Task: estimate the HSE06 result for the point defect S_I (site 2 of 2) in β-bismuth(I) iodide (1 in 12).
Answer: calculated max. energy gap near EF 0.612 eV, calculated electronic gap between occupied and empty levels 0.000 eV and highest spin moment of any atom 0.131 μB
As measured, BiI (C2/m) has a band gap of 0.12 eV (at 316 K, by angle-resolved photoemission, on a single crystal).

Task: estimate the SCAN result for the point defect Cl_Se (6-fold site) in a sheet of bismuth triselenide (under +1% of biaxial strain in its plane, 4.76% Cl).
Answer: calculated max. energy gap near EF 0.902 eV and calculated electronic gap between occupied and empty levels 0.000 eV

Q: What does HSE03 give for 4H-carborundum (P63mc)?
A: The calculated max. energy gap near EF is 2.939 eV and the calculated electronic gap between occupied and empty levels is 2.939 eV.
Experiment gives it a band gap of 3.26 eV (4H polytype).

Q: What does HSE06 give for the point defect Sb_Te (site 1 of 4) in W3MoSe4Te4 (Cm) (12.5% Sb)?
A: The calculated max. energy gap near EF is 0.893 eV and the calculated electronic gap between occupied and empty levels is 0.000 eV.

Q: What does r²SCAN+rVV10 give for Ge substituting for Sb in Na3SbO4 (P-43n) (1 in 4)?
A: The calculated max. energy gap near EF is 2.797 eV and the calculated electronic gap between occupied and empty levels is 0.000 eV.

Task: estimate the HSE06@PBE result for the point defect Bi_Zr in tetragonal zirconium oxide (1 in 8).
Answer: calculated max. energy gap near EF 3.837 eV, calculated electronic gap between occupied and empty levels 0.813 eV, net μ_spin per cell 1 μB and highest spin moment of any atom 0.176 μB
When undoped ZrO2 (tetragonal, P42/nmc) is measured, the band gap is 5.8 eV.

Q: What does HSEsol give for a neutral Se vacancy in Pb2SSe (R-3m) (28-atom cell)?
A: The calculated max. energy gap near EF is 0.693 eV and the calculated electronic gap between occupied and empty levels is 0.693 eV.
When undoped PbS0.5Se0.5 (alloy, Fm-3m) is measured, the band gap is 0.33 eV (300 K).

Q: What does optB88-vdW give for the point defect As_Se (site 1 of 2) in W2SSe2Te (P3m1) (1 in 8)?
A: The calculated max. energy gap near EF is 0.304 eV and the calculated electronic gap between occupied and empty levels is 0.000 eV.